Calculated properties

MACE-MPA-0 (machine-learned potential) predicts that ordered SrSn₀.₇₅Si₀.₁₂₅Ge₀.₁₂₅ (Fmm2, orthorhombic) has a volume of 33 A^3/atom.

r2SCAN+D4 gives a neutral silver monovacancy (VAg) in Cs₅AgO₂Te (P4/mmm, tetragonal) (supercell of 36 atoms) a net magnetic moment of the simulation cell (spin only) of 1 μB and a maximum local spin moment of 0.311 μB.

rVV10 gives Se substituting for Cl (site 2 of 4) in GaAlCl4 (P21/c) (1 in 16) a substitution energy E_sub of 2.8 eV.

DFT-HSE06 predicts that the (010) surface plane of Au₂GeBi₂ (P-1, triclinic) (12.0 Å thick) has a vacuum work function of 4.1 eV.

DFT-HSE06 predicts that ordered NbMnNiAl₀.₅Ga₀.₅ (P-4m2, tetragonal) has a computed energy gap of 0.0 eV.

Measurements on ZnO (P63mc) find an electron affinity of 4.38 eV ((11-20) face). DFT-HSE06 gives the (11-20) surface of ZnO (R3m) (8.1 Å film) a CBM depth below vacuum of 3.9 eV.

DFT-PBEsol gives a neutral Co vacancy in Co3Cu3Te8 (R-3m) (28-atom cell, from the pure elements) an energy of formation of 1.2 eV.

DFT-PBEsol gives the (001) surface plane of SrRuPb₂O₆ (P2₁/c, monoclinic) (4.1 Å thick) (remark: doubtful: the gap is so narrow that the bands may be crossed or inverted) a computed energy gap of 0.1 eV.

DFT-PBEsol gives the (11-20) surface plane of BaIrNiCu (R3m, rhombohedral) (8.4 Å thick) a mean nearest-neighbour (NN) spacing of 2.525 Å, a slab thickness d between the centres of the outermost atoms of 6.544 Å and a shortest interatomic contact of 2.356 Å.

DFT-r2SCAN predicts that the (100) surface plane of LaZnPO (P4/nmm, tetragonal) (8.0 Å thick) has a surface energy per unit area of 1.0 J/m2.

DFT-r2SCAN predicts that ordered Na₀.₅Li₀.₅B₆C (Pm, monoclinic) has a VRH shear modulus G of 190.6 GPa, a polycrystalline Young's modulus (Hill) of 433.2 GPa, a maximum zone-centre phonon frequency ω_max of the modelled cell of 1488 cm⁻¹, a mixing energy relative to LiB₆C and NaB₆C in the Amm2 structure of 0.227 meV per atom, a VRH Poisson's ratio of 0.136 and a longitudinal sound speed in the polycrystalline material of 13.54 km s⁻¹.

DFT-PBEsol predicts that MoCo₃Si₃Ge (P1, triclinic) has a volume of 12 A^3/atom.

PBEsol+SOC gives IrPdCoNiSi₂ (Pmm2, orthorhombic) (remark: doubtful: it includes the strain energy of another functional's geometry) a mixing energy relative to IrPdNi₂Si₂ and IrPdCo₂Si₂ in the P4mm structure of -0.266 meV per atom.

MACE-MPA-0 (machine-learned potential) gives Mg₄Sn₃ (Immm, orthorhombic) a volume of 24 A^3/atom.

DFT-PBEsol predicts that a neutral S vacancy in a sheet of InGa3Se3S (48-atom cell) has a CBM depth below vacuum of 4.6 eV.

DFT-PBEsol gives a neutral Cu-on-S antisite in CaCu3S3 (R-3) (28-atom cell, from the pure elements) an energy of formation of 2.9 eV.

r2SCAN-L predicts that a neutral aluminum monovacancy (VAl) in FeAlO₄ (I4₁md, tetragonal) (36 atoms per supercell, pure elements as reference) (remark: not the ground state; doubtful: it includes the strain energy of another functional's geometry) has an energy of formation of 11.6 eV.

DFT-r2SCAN predicts that the (100) surface plane of TaVMo (P4/nmm, tetragonal) (4.7 Å thick) has a mean nearest-neighbour (NN) spacing of 2.529 Å, a slab thickness d between the centres of the outermost atoms of 2.951 Å and a shortest interatomic contact of 2.410 Å.

DFT-r2SCAN gives a neutral Co-on-Mo antisite in Mo2CoNi (I4/mmm) (32-atom cell) a density of states within about 0.4 eV of the Fermi energy of 0.729 states/eV per atom, a spin polarization near EF of 21.26 %, a net magnetic moment of the simulation cell (spin only) of 10.91 μB and a maximum local spin moment of 1.835 μB.

DFT-r2SCAN predicts that a neutral chlorine monovacancy (VCl) in cesium silver iron chloride double perovskite (supercell of 40 atoms) (remark: not the ground state) has a net magnetic moment of the simulation cell (spin only) of 19 μB.

DFT-HSE06 gives the (11-20) surface of SrGeF6 (R-3m) (3.6 Å film) a VBM depth below vacuum of 10.7 eV.

DFT (LDA) gives the (11-20) surface plane of LaPdGaAl (R3m, rhombohedral) (8.5 Å thick) (remark: doubtful: it includes the strain energy of another functional's geometry) a surface energy per unit area of 1.4 J/m2.

DFT-PBEsol gives a (110) film of VNi5 (about 9 Å thick ({311} on the underlying cubic axes), with Pd for the outermost Ni) a vacuum work function of 4.8 eV.

HSE12 predicts that the (110) surface plane of ordered W₀.₁Mo₀.₉ (P4/mmm, tetragonal) (6.6 Å thick) (remark: doubtful: it includes the strain energy of another functional's geometry) has a surface energy per unit area of 3.5 J/m2.

Experiment gives undoped KF (Fm-3m) a band gap of 10.8 eV. GW (G0W0@HSE06) predicts that chlorine replacing fluorine (ClF) in potassium fluoride (KF) (Pm-3m, cubic) (1/16 substitution) has a computed widest DOS gap near the Fermi level EF of 10.23 eV and a computed E_gap (HOMO-LUMO) of 10.23 eV.

PET-OMAD-S (machine-learned potential) gives ordered Na₀.₂₅Li₀.₇₅BC (P-6m2, hexagonal) an elastic stiffness coefficient c44 of 49.80 GPa, a maximum zone-centre phonon frequency ω_max of the modelled cell of 1027 cm⁻¹, a mixing energy relative to NaBC and LiBC in the P-6m2 structure of 35.48 meV per atom and a VRH Poisson's ratio of 0.184.

DFT-PBEsol gives bismuth replacing sulfur (BiS) (site 3 of 3) in Y₃MnAlS₇ (P6₃, hexagonal) (1/14 substitution) (remark: not the ground state; doubtful: the moment doesn't fit the electron count, so bands are partly filled on this k-mesh) a computed E_gap (HOMO-LUMO) of 0.000 eV.

DFT-PBEsol predicts that CaCo₂Si₂N (I4/mmm, tetragonal) has a bulk modulus B0 of 156 GPa.

DFT-HSE06 gives ordered In₀.₁₂₅Ga₀.₇₅Al₀.₁₂₅N (P3m1, trigonal) a computed widest DOS gap near the Fermi level EF of 2.097 eV and a computed E_gap (HOMO-LUMO) of 2.097 eV.

DFT-HSE06 gives Sr₂GeNAs (P2₁/m, monoclinic) a computed energy gap of 0.6 eV.

DFT-r2SCAN predicts that the (10-10) surface plane of InSnBr₃ (R-3, rhombohedral) (4.5 Å thick) has a VBM depth below vacuum of 6.0 eV.

DFT-PBEsol gives cobalt replacing nickel (CoNi) (site 1 of 2) in cesium nickel fluoride (CsNiF₃) (R3m, rhombohedral) (1/6 substitution) (remark: doubtful) a computed widest DOS gap near the Fermi level EF of 0.883 eV.